At the PET-OMAD-S (machine-learned potential) level, Co₄HfZrSi₄ (C2/m) (biaxially strained by +1.5% in the (100) plane) shows a volume of 13 Å³/atom.

At the optB88-vdW level, PtBi₂ (I4/mmm) (biaxially strained by -1% in the (001) plane) shows a volume of 27 Å³/atom. Measurements on unstrained PtBi2 (Pa-3) find a volume of 25.09 Å³/atom (diffraction).

At the LDA level, WVS₃Se (P3m1) (+3% axial strain in the [11-20] direction) shows a net magnetic moment μ of 0.1 μB per atom.

At the r2SCAN level, Cu3Au-type HfRh₃ (at 12 gigapascals) shows a cell parameter a of 3.855 Å, a density of 14.12 g/cm^3, an average nearest-neighbor distance of 2.726 Å, a shortest Hf nearest-neighbour distance of 2.726 Å, a maximum first-shell Hf–neighbour separation r_max of 2.726 Å and a relative volume variation of -4.366 %. When HfRh3 (Cu3Au type, Pm-3m) at ambient pressure is measured, a = 3.911 Å.

According to PET-MAD-S 1.6 (machine-learned potential), NiSnSe (P2₁3) (biaxially strained by -1% in the (111) plane) has a volume of 18 Å³/atom.

At the LDA level, alpha-FeF₃ (biaxially strained by +3% in the (0001) plane) (remark: doubtful: it relaxed to a cell whose proportions differ from the given one's by over 8%) shows a volume of 13 Å³/atom. In the lab, unstrained FeF3 (R-3c) shows a volume of 12.98 Å³/atom (diffraction).

According to LDA, Sr₂HfZrO₆ (P2₁/c) (remark: doubtful) has a m_h* (harmonic average over directions) of 4.325 mₑ.

According to SevenNet-l3i5 (machine-learned potential), Bi₂RuFeO₆ (R3) has a K_0 of 105 GPa.

According to HSE06, cubic Ag₂O (Pn-3m) (biaxially strained by -0.8% in the (001) plane) has a calculated E_g^dir of 1.217 eV. When unstrained Ag2O (Pn-3m) is measured, the band gap is 1.4 eV (direct, approximate).

At the vdW-DF-cx level, TaV₂ Laves phase (Fd-3m) (remark: doubtful: it includes the strain energy of another functional's geometry) shows a formation energy of -0.1 eV atom⁻¹.

At the PBE level, Ti₂TaVS₈ (Cmm2) (biaxially strained by +0.5% in the (100) plane) shows a calculated electronic band gap of 0.0 eV.

At the r2SCAN level, Na₃SbSeS₃ (R3m) (-2.25% (0001) biaxial strain, out-of-plane dimension fixed) shows a m_h* (harmonic average over directions) of 0.892 mₑ, a strain energy of 4.398 meV atom⁻¹ and a direction-averaged in-plane stress σ_ip (positive for tension) of -1.383 GPa.

According to SCAN, Fe₂CoPt₃Ni₂ (Pmm2) has a net magnetic moment μ of 1.4 μB per atom.

At the LDA+U level, BaSrTi₂O₆ (P4/mmm) (fixed BaSrHf₂O₆ cell) shows a calculated electronic band gap of 1.8 eV. When Ba0.5Sr0.5TiO3 (alloy, Pm-3m) is measured, the optical gap is 3.05 eV (film, spin-coated at 5500 rpm on Si(100), annealed 850 C, reflectance Tauc plot).

At the WC level, La2CoSiO6 (P4/mmm) shows a DOS within ~0.2 eV of E_F of 0.264 states/eV per atom, a spin polarisation of the electronic states near the Fermi level of -68.84 % and a max. atomic spin moment m_s of 1.487 μB.

At the PBEsol level, Y₂Mn₂O₇ (Fd-3m) (NSP calculation) shows a volume of 11 Å³/atom. Experimentally, Y2Mn2O7 (Fd-3m) has a volume of 11.03 Å³/atom (diffraction).

According to PBEsol, CsAs₄F₁₃ (I-4) has a calculated electronic band gap of 5.3 eV.

According to LDA, Ce₂SnO₆ (P-3m1) has an average electron effective mass of 2.15 mₑ.

According to PBEsol, Ir7Pt (Cmmm) (-1.2% biaxial strain in the (010) plane) has a DOS within ~0.2 eV of E_F of 0.950 states/eV per atom, a strain energy of 8.306 meV atom⁻¹ and a direction-averaged in-plane stress σ_ip (positive for tension) of -8.112 GPa.

According to LDA, In₂ScAlN₄ (R3m) (biaxially strained by -1% in the (0001) plane) has a calculated electronic band gap of 1.3 eV.

At the PBE level, Li₄TiO₄ (Cmcm) (+1% [001] uniaxial strain, lateral dimensions fixed) shows a calculated E_g^dir of 4.654 eV.

At the PBE+U level, RbK₃V₂O₆ (P6₃/mcm) shows a volume of 15 Å³/atom.

According to PBEsol, KGe₂Br₅ (I4/mcm) has a θ_D from elastic constants of 151.6 K.

According to PBE+D3(BJ), Zr₂I₃Br₃ (Pm) (at 1 gigapascals) has a calculated electronic band gap of 0.0 eV.